Simulation summary

* Mg2NbPd3 (P4/mmm): MACE-MPA-0 (machine-learned potential) formation enthalpy -0.57 eV/atom
* Al6As5Sb (P-4m2, no. 115): hybrid DFT (HSE06) (remark: doubtful) effective mass of electrons 0.29 m0
* ordered HgSe0.75Te0.25 (R3m, no. 160): DFT (r2SCAN) average volume per atom 31.0 Å³/atom
* SrSnSSe (Pmm2, no. 25): DFT (PBEsol) formation enthalpy -1.28 eV/atom
* hexagonal lanthanum(III) oxide (P-3m1, no. 164), +2.4% shear strain between [0001] and [11-20]: DFT (PBEsol) (remark: without LO-TO splitting) highest phonon wavenumber at q = 0 (without LO–TO splitting) 440 cm^-1 [observed: unstrained La2O3 (P-3m1): highest zone-centre phonon 408 cm⁻¹ (single crystal, Raman spectroscopy)]
* Pt2CuZn5 (I4/mmm): DFT (PBEsol) wavenumber of the lowest-lying optical phonon at the Brillouin zone centre (negative if imaginary) 54.12 cm^-1, phonon-limited basal-plane resistivity at 300 K 10.62 μΩ cm, phonon-limited electrical resistivity ρc at 300 K 8.182 μΩ cm, λ 0.393, mean free path of electrons at 300 K 9.916 nm
* EuAgTeF (P4/nmm, no. 129): DFT (r2SCAN) effective mass of electrons 0.23 m0
* ordered TiSe0.5S0.5 (Imma, no. 74), on the lattice of Zr2SeS: DFT (PBEsol) wavenumber of the lowest-lying optical phonon at the Brillouin zone centre (negative if imaginary) -69.20 cm^-1
* NaScSTe (Cc, no. 9): r2SCAN+SOC average volume per atom 25.8 Å³/atom
* La2TaNbSe8 (C2): DFT (r2SCAN) wavenumber of the lowest-lying optical phonon at the Brillouin zone centre (negative if imaginary) 48.81 cm^-1
* Ti4CN2 (I4/mmm, no. 139): PET-OMat-S (machine-learned potential) average volume per atom 11.1 Å³/atom
* ordered Cs2CdSe1.5S0.5 (Cm, no. 8): DFT (PBEsol) bulk modulus B0 20 GPa